Crystal	Space group	expt.	Functional	Atomic volume [Å^3/atom]
orthorhombic HfV3O9	Ama2, orthorhombic	-	HSE06	19
La3Ni2O7	Cmcm	volume = 12.56 Å³/atom (diffraction)	r2SCAN	13